{"compound": "Sr2ZrNbO6", "space_group": "Fm-3m", "method": "HSE06", "density of states within about 0.2 eV of the Fermi level [states/eV per atom]": 0.184}
{"compound": "CO2", "space_group": "Fm-3m", "method": "rev-vdW-DF2", "density of states within about 0.4 eV of the Fermi level [states/eV per atom]": 0.694, "energy relative to the Pbcn structure [meV/atom]": 3431}
{"compound": "Ag3AsO4", "space_group": "P-43n", "experiment": "volume 14.31 Å³/atom (diffraction)", "method": "r2SCAN", "volume [Å³/atom]": 14.5}
{"compound": "C2Cl4N3Sb", "space_group": "Cmcm", "method": "HSE06+D3(BJ)", "computed band gap [eV]": 2.47}
{"compound": "GaBP2", "space_group": "P-4m2", "system": "on the lattice of GaBAs2", "method": "HSE06", "computed smallest direct gap [eV]": 1.795}
{"compound": "K2BaMnV2O8", "space_group": "P-3m1", "system": "-1% biaxial strain in the (11-20) plane", "method": "PBEsol+DMFT", "computed band gap [eV]": 2.68}
{"compound": "BAl3N3Sb", "space_group": "P3m1", "method": "r2SCAN+rVV10", "formation energy [eV/atom]": -0.78}
{"compound": "CoAg6", "space_group": "R-3m", "method": "LDA", "net magnetic moment [μB/atom]": 0.23}
{"compound": "Zr3As4", "space_group": "I-43d", "system": "-0.8% uniaxial deformation along [001]", "method": "r2SCAN", "density [g/cm³]": 7.016, "mean distance to the nearest neighbour [Å]": 2.775, "shortest distance from As to its first shell of neighbours [Å]": 2.771, "longest distance from As to its first shell of neighbours [Å]": 3.087, "mean transverse strain [%]": 0.211}
{"compound": "Cs2LiCoI6", "space_group": "P-3m1", "method": "PET-OMat-S (machine-learned potential)", "lowest optical phonon at the zone centre (negative if imaginary) [cm⁻¹]": 25.16}
{"compound": "SrScAgTe3", "space_group": "Cmcm", "method": "PBE0-1/3", "computed smallest direct gap [eV]": 2.379}
{"compound": "CaRuPb2O6", "space_group": "R-3", "system": "+3% uniaxial strain along [1-100]", "method": "r2SCAN", "net magnetic moment [μB/atom]": 0.20}
{"compound": "Sc5SnS4", "space_group": "I4/m", "system": "fixed Sc5SnSe4 cell", "method": "OFR2", "density of states within about 0.2 eV of the Fermi level [states/eV per atom]": 0.548}
{"compound": "AsS2", "space_group": "R-3m", "method": "r2SCAN+D3(BJ)", "volume [Å³/atom]": 20.2}
{"compound": "NaMg2AlSeS3", "space_group": "Cm", "system": "(010) in-plane biaxial strain of -1%", "method": "HSE06+BSE", "refractive index at 589 nm with excitons": 2.303}
{"compound": "cubic MoC", "space_group": "Fm-3m", "method": "r2SCAN", "density of states within about 0.2 eV of the Fermi level [states/eV per atom]": 0.637, "mean Fermi velocity [10⁵ m/s]": 5.936, "energy relative to the WC type structure [meV/atom]": 315.2}
{"compound": "CdHg5S5Se", "space_group": "P3m1", "method": "Stillinger-Weber (force field)", "remark": "without LO-TO splitting", "highest zone-center phonon frequency [cm-1]": 364}
{"compound": "NiAs-type TiTe", "space_group": "P6_3/mmc", "system": "at 3 GPa", "experiment": "TiTe (P63/mmc) at ambient pressure: volume 20.34 Å³/atom (diffraction)", "method": "r2SCAN", "volume [Å³/atom]": 20.7}
{"compound": "BaMgZn2", "space_group": "R3m", "system": "+1% uniaxial deformation along [0001]", "method": "r2SCAN", "computed band gap [eV]": 0.00}
{"compound": "ZrNH", "space_group": "P4/nmm", "method": "OFR2", "energy relative to the F-43m order [meV/atom]": 182.9}
{"compound": "Hf2O", "space_group": "P-3m1", "method": "PBEsol", "volume [Å³/atom]": 14.9}
{"compound": "Cd2SbCl", "space_group": "R3m", "method": "TPSS", "remark": "doubtful: it includes the strain energy of another functional's geometry", "formation energy [eV/atom]": -0.26}
{"compound": "Rh6CoNiAl8", "space_group": "I4/mmm", "method": "HSE06", "volume [Å³/atom]": 12.7}
{"compound": "triclinic tetrathiafulvalene (C6H4S4)", "system": "at 1 GPa", "experiment": "C6H4S4 (P-1) at ambient pressure: volume 14.46 Å³/atom (100 K, diffraction)", "method": "PET-OMat-S+D3(BJ) (machine-learned potential)", "volume [Å³/atom]": 13.0}